Simulation summary

At the r2SCAN+U level, LiFeSiO4 (Pc) (element: Li) shows a mean binding energy of the Li of 5.23 eV per atom, a mean voltage for removing all the Li of 5.23 V, a swelling with the Li, against the emptied crystal of -12.9 %, an energy above rivals with all the Li removed of 326 meV per atom and a mean voltage of taking out all its Li of 5.23 V. At the PBE level, CuInBr₄ (No. 82) shows a volume per atom of 36.7 A^3/atom. According to r2SCAN+D4, Ag₃BiSe₃ (No. 161) has a net spin moment of 0.00 Bohr magnetons per atom. According to RPBE against the same mixture, K₈Li₈Cd₃S₁₁ (No. 119) (compare: mixture) has a RPBE energy relative to the mixture of competing phases of 40 meV/atom. At the r2SCAN level, Li₄YCuSn₂ (No. 160) shows a density of 4.86 g/cc, a cohesive energy E_c of 3.04 eV/atom and a DOS(E_F) of 0.176 per eV per atom. According to r2SCAN, HgRhF6 (R-3) (remark: the magnetic order is undecided) has a maximum local magnetic moment of 0.58 μB, a magnetization of 0.00 T and a lowest energy among non-FM spin configurations, referenced to FM of 0.0 meV per magnetic atom. According to r2SCAN+U, LiCoVO₄ (No. 74) has a spin polarisation of the current along its most favourable direction of 0.0 %, a largest altermagnetic band splitting of 0.00 eV, an average altermagnetic (AM) splitting of opposite-spin bands of 0.000 eV and an altermagnetic (AM) stabilisation energy ΔE = min(E_non-AM) − min(E_AM) of -2.9 meV per magnetic atom. At the r2SCAN with independent particles and G0W0's gap level, KAsO₃ (No. 60) (gap: G0W0, wavelength: 589, thickness: 500) shows an α(589 nm) of 0.00 per μm. According to r2SCANh, AcTaO₄ (No. 36) has a calculated E_g of 4.64 eV. At the r2SCAN level, CaNiF6 (P-31c) shows a calculated E_g of 2.43 eV. According to r2SCAN+rVV10, Na₂AgTaS₄ (No. 121) has a density of 3.74 g/cc and a cohesive energy E_c of 4.27 eV/atom. At the r2SCAN level, Os₂TaIn (No. 225) shows a volume per atom of 16.2 A^3/atom. At the r2SCAN+rVV10 level, CdV₂O₆ (No. 64) shows a K_0 of 42 GPa. At the r2SCAN+rVV10 level, KMnF₄ (No. 13) (remark: the magnetic order is undecided) shows a net spin moment of 0.00 Bohr magnetons per atom. According to r2SCAN, Rb2ReBr6 (P-3m1) has a μ_0M (r2SCAN) of 0.00 T. At the r2SCAN level, SiHTe (No. 148) shows a net spin moment of 0.00 Bohr magnetons per atom. At the PBE level, RbGd2F7 (Cmcm) shows a volume per atom of 16.1 A^3/atom. According to PBE, MgIn2Ga (P4/nmm) has a net spin moment of 0.00 Bohr magnetons per atom. At the r2SCAN level, Pt2ZrIn (P63/mmc) shows a net spin moment of 0.00 Bohr magnetons per atom. At the HSEsol level, MgInGaTe₄ (No. 82) shows an enthalpy of formation of -0.59 eV/atom. As measured, Na2In2GeSe6 (Cc) has a volume of 28.33 Å³/atom (293 K, diffraction). At the r2SCAN+rVV10 level, Na₂In₂GeSe₆ (No. 9) shows a volume per atom of 28.4 A^3/atom. Experimentally, Mn3IrN (Pm-3m) has a volume of 11.98 Å³/atom (diffraction). At the r2SCAN level, antiperovskite Mn₃IrN (No. 221) shows a volume per atom of 12.1 A^3/atom. According to HSE06, RbTl₅S₃ (No. 8) has a calculated E_g of 1.71 eV. In the lab, Cu2ZnSnS4 (I-42m) shows a density of 4.567 g/cm³ (kesterite, powder, X-ray density, X-ray diffraction). According to r2SCAN, Cu₂ZnSnS₄ (No. 121) has a density of 4.60 g/cc, an energy above the lowest-energy combination of other phases of 3 meV/atom and a cohesive energy E_c of 3.61 eV/atom.